At the PBE+D3(BJ) level, demicheleite-(I) (BiSI) (-1.5% uniaxial strain along [010]) shows a volume of 30 Å³ per atom. Experiment gives unstrained BiSI (Pnma) a volume of 29.62 Å³/atom (diffraction).
According to GLLB-SC, zincblende AlP (+1.6% biaxial strain in the (111) plane) has a hole mass (harmonic mean over directions) of 0.393 m_e.